Simulation summary

Calculations on a Si atom (bonded to 1 H at 1.58 Å, 1 O at 1.66 Å, 1 F at 1.70 Å and 2 Si at 2.34 to 2.39 Å; bonded to the added F; 0.9 Å into the Si from the interface) at a regular Si-Si bond with added F (charge -1; 1.0 Å into the Si from the interface) in a stack of Si(001)–Si4O5N2 interface with PBEsol ΔSCF on HSE06 geometries (remark: atoms' shifts narrowly missed their lab check; one small model of the interface; atoms move off their sites; a bond of the stack has broken; the frozen core made Si's shifts 12% too large in test molecules) yield a core-level Si 2p binding-energy shift (relative to the mean line inside the Si without the defect) of 0.50 eV, an initial-state part of the Si 2p shift (relative to the mean line inside the Si without the defect) of -0.08 eV and a final-state (screening) part of the Si 2p shift (relative to the mean line inside the Si without the defect) of 0.58 eV.

With RPBE on rescaled PBEsol geometries, we obtain for the (221) surface of Pt [Fm-3m] (unreconstructed, vicinal to (111)) (remark: not checked against measurements) a work function of 5.29 eV. Experiment gives Pt (Fm-3m) a work function of 5.65 eV (photoelectric effect and contact potential difference).

With DFT-LDA, we obtain for Co solute at the Σ19(331)[1-10] STGB in fcc Cu (sitting substitutionally on Cu positions, solute excess counted as 0.9 solute atoms per nm²) (remark: the solute's site lies off the boundary plane) a magnetic moment of the Co solute of 0.99 μB.

With r2SCAN+rVV10, we obtain for the ligand transfer F* + AlCl2(CH3) → Cl* + AlFCl(CH3), which hands Cl to a top Zn atom (originally bonded to 5 F) on ZnF2(110) (1.65 nm² cell) a zero-point correction to the adsorption energy before reaction of 0.04 eV and a zero-point correction to the reaction energy (from the separated reactants to the separated products) of 0.00 eV.

Calculations on a freestanding NW (wire axis ∥ [100], D = 0.59 nm) of cubic Al2Au [No. 225] (Al6Au3 per period, 9 atoms in total) with PBEsol on rescaled r2SCAN geometries (remark: partly reconstructed from the ideal cut; run without spin, though it may be magnetic) yield a density of states at the Fermi level of 0.847 states/(eV atom).

With r²SCAN, we obtain for a Ga atom (bonded to 4 O; 3.97 Å from the defect) (the lower in coupling of 2 such) at an O vacancy with one H 4.2 Å away (charge -1; as H on metal; the missing O was bonded to 4 Zn; the metals nearest to the vacant site are Zn at 1.5 Å, Zn at 1.7 Å, In at 2.1 Å, Zn at 2.7 Å and Zn at 3.3 Å) in amorphous oxide with a metal composition of In:Ga:Zn = 1:1:4 (remark: such values missed their lab check; a learned potential made the glass; it may ionize in a larger cell; metals trap two of the electrons, and in HSE06 such forms are almost never as stable as charge +1) a quadrupole coupling C_Q of ⁷¹Ga of 8.9 MHz and a field-gradient asymmetry η of 0.85.

With HSE06 (partly with r2SCAN force constants) + T-matrix and Boltzmann transport, we obtain for substitutional Ba in c-Si (1×10²⁰ defects per cm³ in the +1 charge state, 1 unpaired spin each, Ba displaced from the lattice site, without phonon-carrier scattering) (remark: the same calculation in r2SCAN missed its lab check on dopants that give free carriers; leaves out scattering by the defect's spin or reorientation; from a small supercell, whose images affect the defect strongly; rough, as an atom is too loosely held to be harmonic) a lattice thermal conductivity at 200 K of 44.1 W/(m K), a lattice thermal conductivity at 400 K of 32.8 W/(m K) and a lattice thermal conductivity at 600 K of 26.4 W/(m K).

Calculations on the reaction Al(N(CH3)2)(acac)* → Al(N(CH3)2)* + acac* on Al-terminated Ni2Al3(10-11) (acac: acetylacetonate) with r2SCAN+rVV10//rev-vdW-DF2 (remark: the same calculation in rev-vdW-DF2 missed its lab check) yield an activation barrier from the adsorbed reactant of 1.57 eV.

With HSE06 ΔSCF on r2SCAN+rVV10 geometries, we obtain for an F atom (in C4F6; bonded to C; F-C 1.37 Å; one of 3 alike) of reacted hexafluorobutadiene (inserted into a surface Ge-Si bond) on H/Si0.5Ge0.5(100)-(2×1) with two H per dimer, one on each atom (surface concentration Γ = 0.82 nm⁻²) (remark: not checked against measurements; one random arrangement of the alloy; other products may be lower) a core-level F 1s binding-energy shift (relative to F bonded to C in gaseous C4F6, F-C 1.31 Å) of -3.50 eV.

With rev-vdW-DF2//r2SCAN+rVV10, we obtain for the reaction GaCH3(g) + NH2* → NH(GaH(CH3))* (insertion in a surface bond) at a surface In atom on otherwise H-covered InN(0001) (H on three top atoms in four, a neighbouring In bears H, 1.30 nm² cell) (remark: not checked against measurements; the path was followed in a higher electronic state; the surface rearranged as it relaxed) a transition-state energy (relative to the separated reactants) of -0.72 eV and a reverse barrier of 0.61 eV.

Calculations on the reaction SiFCH3* → CH3* + SiF* on Si/Ti-terminated C54-TiSi2(131) (axes a < b < c) with harmonic transition-state theory on RPBE//rev-vdW-DF2 (remark: a reactant or product has no intact minimum) yield a log10 of the backward rate constant in s⁻¹ (300 °C, per site at unit coverages) of 8.5.

Calculations on the reaction O-SiH2(NHtBu)* + HCOOH → O-SiH2(O2CH)* + tBuNH2 (co-reactant's ligand exchange; following O-H* + SiH2(NHtBu)2 → O-SiH2(NHtBu)* + tBuNH2; the grafted Si is bonded to one O of the surface) on α-cristobalite SiO2(101) with 4.9 single silanols per nm² (1.63 nm² cell) with r2SCAN+rVV10 (remark: not checked against measurements; the by-product is still bonded) yield a reaction energy (from the separated reactants to the adsorbed products, before desorption) of -0.43 eV and a desorption energy of the gaseous product of 0.45 eV.

Calculations on MeOH adsorbed on GaAs(100)-(2×2), ending in As dimers with one H each (adsorbed as the whole molecule, 0.78 per square nanometre) with RPBE-D3//r2SCAN+rVV10 (remark: not checked against measurements) yield an adsorption energy (negative if bound) of -0.34 eV.

Calculations on BN in the cubic F-43m structure with 3.12% of the N atoms replaced by Se (2.7×10²¹ cm⁻³) (regularly spaced neutral dopants, constrained to the pristine r2SCAN cell, no SO coupling) with HSE06 on r2SCAN geometries (remark: not checked against measurements) yield a Fermi level above the conduction band edge (undoped host with as many electrons in jellium) of 0.790 eV.

With r²SCAN, we obtain for Ga at the Mg position next to Li at the Mg position in periclase (MgO) (most favourable atomic arrangement for each defect charge) (remark: the pair may not be bound; not checked against measurements) a transition level above valence band (0/-2) of 5.32 eV, a pressure coefficient of the transition level's height above the valence band (0/-2) of 56 meV/GPa and a pressure coefficient of the transition level's depth below the conduction band (0/-2) of 5 meV/GPa.

Calculations on Fe at the Ga position next to In at the Ga position in β-Ga2O3 [No. 12] (charge 0, spin 5/2, on the Ga site with 6 O at a mean 2.00 Å and the Ga site with 6 O at a mean 2.00 Å, about C1 symmetry, nucleus: O with 1 Ga at 1.82 Å, 1 Fe at 1.94 Å and 1 In at 2.10 Å, 1.94 Å from the atom with the most spin) with DD-PBE0 on HSE06 geometries yield an isotropic ¹⁷O hyperfine coupling a of -14.1 MHz, an axial ¹⁷O hyperfine coupling b (A∥ = a + 2b) of -2.34 MHz, a quadrupole coupling eQVzz/h of ¹⁷O of 3.90 MHz and a net spin on the atom (in its Voronoi cell) of 0.138 electrons.